Simulation summary

Task: estimate the HISS+SOC result for an ultrathin sheet of Hf2SSe3 (space group P2/m, #10) (1-layer).
Answer: calculated smallest direct gap 1.606 eV
Experiment gives bulk Hf2SSe3 (alloy, P-3m1) a band gap of 1.35 eV (300 K, optical absorption edge).

Q: What does PET-MAD-S 1.6 (machine-learned potential) give for the (010) surface of SrW2O6 (space group C2/m) (17.6 Å film)?
A: The γ_surf is 1.02 J/m².

Task: estimate the TM result for the Ir3Pt(11-20) surface (space group R-3m, #166) (8.2 Å thick film).
Answer: electronic density of states near the Fermi level (within about 0.2 eV) 1.254 states/eV per atom

Q: What does r²SCAN give for La4PtSeS2 (space group Imma, #74)?
A: The electronic density of states near the Fermi level (within about 0.4 eV) is 0.657 states/eV per atom.

Q: What does OFR2 give for Ti2AlN MAX phase?
A: The electronic density of states near the Fermi level (within about 0.4 eV) is 0.442 states/eV per atom.

Task: estimate the r²SCAN-L result for a W_Pt center in PtN2 (space group Pa-3, #205) (1/8 substitution).
Answer: calculated energy gap between occupied and unoccupied states 0.000 eV

Task: estimate the PBEsol+DMFT result for Co21Ga2B6 (space group Fm-3m, #225).
Answer: maximum long-time d-shell magnetic moment in the paramagnetic phase 0.648 μB and maximum instantaneous local moment of a d shell 1.617 μB

Task: estimate the HSE result for a V_Zn^0 center (next to 3 Se and 1 Te) in Zn5Se2Te3 (space group Imm2, #44) (30-atom supercell).
Answer: calculated widest DOS gap near the Fermi level EF 2.062 eV and calculated energy gap between occupied and unoccupied states 0.000 eV

Q: What does r²SCAN give for an Ir_Sr center in SrCu2O2 (space group I41/amd, #141) (doped with 10% iridium)?
A: The mean distance between the dopant and its 6 nearest neighbours is 2.913 angstrom and the change in cell volume per atom is 1.558 %.

Q: What does PET-OMat-S (machine-learned potential) give for Bi substituting for Te in Cu3NiTe4 (space group P-43m) (1 in 16)?
A: The substitutional energy is 0.77 eV.

Task: estimate the GGA-PBEsol result for a neutral H interstitial in Cu3BiS4 (space group I-42m) (32-atom cell).
Answer: electronic density of states near the Fermi level (within about 0.4 eV) 0.534 states/eV per atom

Q: What does r²SCAN+D3(BJ) give for ZnIn2Se4 (space group P3m1, #156)?
A: The ΔEf is -0.68 eV per atom.